* WMoS2Se2 in Pm, monoclinic, -1.5% biaxial strain in the (001) plane: GFN1-xTB (tight binding) (remark: doubtful: it relaxed to a cell whose proportions differ from the given one's by over 8%) average electron effective mass 0.77 m_0
* Ge3Si3N8 in Pm: GGA-PBEsol average electron effective mass 0.36 m_0
* Zn2SnGeO6 in R3: DFT-LDA average electron effective mass 0.17 m_0
* ZrPtS2Se2, nanosheet, +3.2% biaxial strain in its plane: GFN1-xTB (tight binding) (remark: doubtful) average electron effective mass 0.58 m_0
* TiSiO4 in Cmmm, orthorhombic: PW91 average electron effective mass 0.85 m_0
* In2Al3P4As in R3m, rhombohedral: GGA-PBEsol average electron effective mass 0.35 m_0
* t-ZrO2, -2.4% biaxial strain in the (110) plane: BLYP average electron effective mass 0.79 m_0
* ScCu3In2O6 in C2/m, monoclinic, -0.75% uniaxial strain along [100]: GGA-PBE average electron effective mass 0.53 m_0
* ScInO3 in R3c, rhombohedral: rSCAN (remark: doubtful) average electron effective mass 0.40 m_0
* Ge2SSe in Pmn2_1, orthorhombic, +1.6% biaxial strain in the (010) plane: rev-vdW-DF2 (remark: doubtful) average electron effective mass 0.28 m_0
* CdSn5O6 in P4mm, tetragonal: rev-vdW-DF2 (remark: doubtful: the gap is so narrow that the bands may be inverted) average electron effective mass 1.22 m_0
* Sc2GaAlO6 in R3, rhombohedral, +3% biaxial strain in the (0001) plane: MS2 (remark: doubtful) average electron effective mass 0.50 m_0
* La2ZrTiO7 in Cmc21: DFT-LDA average electron effective mass 1.88 m_0
* tetragonal BaTiO3 in P4mm, tetragonal: vdW-DF-cx average electron effective mass 0.59 m_0; vs experiment: electron mass = 6.5 m_e
* Sc4AsN3 in Cm, monoclinic: DFT-LDA average electron effective mass 0.75 m_0
* Cd2SSe in R3m, rhombohedral: PBEsol+U average electron effective mass 0.07 m_0
* Pb4Zr2Sb2O13 in Imm2, orthorhombic: r2SCAN meta-GGA average electron effective mass 0.37 m_0
* Cd3In2GeO8 in Cm, monoclinic, -1% uniaxial strain along [100]: GGA-PBE average electron effective mass 0.16 m_0
* Pb6SSe2Te3 in C2/m, monoclinic, +3.6% biaxial strain in the (001) plane, other dimensions held: GGA-PBEsol average electron effective mass 0.12 m_0
* Cu2WS2Se2, nanosheet, -1.6% biaxial strain in its plane: DFT-LDA (remark: doubtful) average electron effective mass 1.10 m_0
* K2IBr in P4/mmm, tetragonal: r2SCAN+D4 average electron effective mass 0.33 m_0
* Pb3SnTi2O9 in P4/mmm, tetragonal: r2SCAN meta-GGA average electron effective mass 0.75 m_0
* ScInSi2O7 in C2, at 3 GPa: mBJ average electron effective mass 0.83 m_0
* Y2GeSnO7 in Cm, monoclinic: GGA-PBE average electron effective mass 0.46 m_0
* Bi2S3 in Pnma, orthorhombic, -2% uniaxial strain along [010]: DFT-LDA average electron effective mass 0.48 m_0; vs experiment: Bi2S3 (Pnma): electron mass = 0.76 m_e (polycrystal, 3.4e+19 carriers per cm³, 295 K)
* HgZrTa2O8 in Cm, monoclinic: GGA-PBEsol average electron effective mass 0.78 m_0
* orthorhombic ZnGeN2 in Pna2_1, orthorhombic, +3% shear strain between [001] and [010]: GGA-PBE average electron effective mass 0.19 m_0
* ZnSiN2 in R3m: GGA-PBEsol average electron effective mass 0.23 m_0
* HfTiO4 in P-3m1, trigonal: GGA-PBEsol average electron effective mass 1.16 m_0
* perovskite KNiF3: GGA-PBE average electron effective mass 2.26 m_0
* γ-CuI in F-43m, -1.5% biaxial strain in the (111) plane: GGA-PBEsol average electron effective mass 0.14 m_0; vs experiment: unstrained CuI (F-43m): electron mass = 0.3 m_e (quoted handbook value)
* Ba2InNbO6 in P4/mmm, tetragonal: vdW-DF2 (remark: doubtful) average electron effective mass 0.46 m_0